crystal  space group  case  method  remark  result  lab value
KGa(010) surface  Pnma, orthorhombic  film thickness 8.9 Å  HSE06  doubtful: the k-points may have missed a band edge, or a crossing of bands  electron affinity 2.29 eV  -
L12 VPt3  -  -  SCAN+rVV10  -  net magnetic moment 0.37 μB per atom  saturation moment per atom 0.025 μB (4.2 K, high-field magnetization to 150 kOe)
ordered Mg0.25Cd0.5Hg0.25Te  P3m1, trigonal  neutral vacancy on the magnesium sublattice, supercell of 32 atoms  r2SCAN  -  mean outward shift of the defect site's first shell of neighbours -0.154 Å; largest shift of a host atom 0.242 Å  -
V5MnSi2  P-4m2, tetragonal  -  LDA  doubtful: the average over energy may be far from the value at the Fermi level itself, and can even change the other way  density of states within about 0.4 eV of the Fermi level 0.893 states/eV per atom  -
monoclinic InVO4  C2/m  Cd substituting for In (site 1 of 2), 1 in 4  PBEsol+SOC  -  net spin moment of the cell 0.999 μB; largest spin moment on one atom 0.332 μB; largest orbital moment on one atom, in size 0.002 μB  -
Ta9Nb2(100) surface  C2/m, monoclinic  film thickness 7.7 Å  r2SCAN  -  surface energy 2.85 J/m²  -
ordered GaAs0.625Sb0.375  Pmm2, orthorhombic  -  MS-PBEl  -  calculated gap between filled and empty levels 0.050 eV  -
In3Ga5P8  Amm2  neutral Ga vacancy (site 2 of 3), 32-atom cell, from the pure elements  PBEsol  -  formation energy 4.09 eV  -
Sc4Ru2ZnGa  R-3m  Sn substituting for Zn, 1 in 4  r²SCAN+D3(BJ)-ATM  -  density of states within about 0.4 eV of the Fermi level 0.494 states/eV per atom  -
TbB6  Pm-3m, cubic  lanthanum substituting for terbium, substituted fraction x = 1/4  HSE06  doubtful: the cells may be in different spin or electronic states, so their differences needn't come from the stated change  density of states within about 0.4 eV of the Fermi level 0.118 states/eV per atom; spin polarisation near the Fermi level -8.23 %; net spin moment of the cell 18.18 μB; largest spin moment on one atom 6.021 μB  -
HfZrCuSi4  -  (001) thin film, thickness t ≈ 7 Å (ordered-cell indices), Zn substitution at the outermost Cu sites  r2SCAN  -  work function 4.42 eV  -
Rb2SrCr2O8  R-3m, rhombohedral  -  PBEsol  -  formation energy -2.24 eV per atom  -
Ag2ZnSi2  C2/m  -  mBEEF  -  density of states within about 0.4 eV of the Fermi level 0.305 states/eV per atom  -
CsRbPdH4  P-4n2  -  mBEEF  -  volume 24.0 Å³ per atom  -
CsNaPtAs2(100) surface  Cmcm, orthorhombic  film thickness 10.2 Å  r2SCAN  -  surface energy 0.37 J/m²  -
weberite-type Ag2Te2O7  -  -  r2SCAN  -  density of states within about 0.4 eV of the Fermi level 0.311 states/eV per atom  -